Simulation summary

formula, symmetry, functional, formation energy [eV/atom], observed
Mg1 O3 V1, "Cmcm, #63", DFT-r2SCAN, -2.81, -
Ag2 S3, "C2/c, #15", DFT-HSE06, 0.00, -
Cu1 Ge4 O12 Y2, "P-1, #2", DFT-r2SCAN, -2.28, -
Bi3 Se4, "R-3m, #166", r2SCAN+rVV10, -0.34, "formation enthalpy = -204.5 kJ/mol (powder, 298 K, EMF of concentration cells)"